Calculated properties

Formula, Symmetry, System, Theory, Volume [Å³/atom], measured
BAl6P6Sb, R3m, -, MACE-MPA-0 (machine-learned potential), 20.5, -
Ge3SSe3Te2, P3m1, -, rev-vdW-DF2, 23.8, -
WC-type niobium nitride, -, -, LAK, 11.4, volume = 10.44 Å³/atom (diffraction)
C2N4O4S3, C2/c, -, HSE06+D3(BJ), 15.3, "volume = 15.61 Å³/atom (293 K, diffraction)"
HgAg4, Immm, -, DFT-PBEsol, 17.4, -
cesium rubidium calcium hydride (CsRbCaH4), "Cmcm, #63", -, PET-OMat-S (machine-learned potential), 22.7, -
Na2TiN2, P-3m1, -, HISS, 15.1, -
B5AlN4P2, "R3, #146", -, r²SCANh, 8.9, -
TiAl5TaRe2, Cm, -, DFT-PBEsol, 15.1, -
ordered Ba0.5Sr0.5FeO3, "P4/mmm, #123", -, PET-OMat-S (machine-learned potential), 12.5, -
Y6PbGe3Si4, "P1, #1", (001) plane strained biaxially by -3%, DFT-r2SCAN, 21.3, -
lanthanum silver oxide (LaAgO3), "Pm-3m, #221", -, SevenNet-l3i5 (machine-learned potential), 13.9, -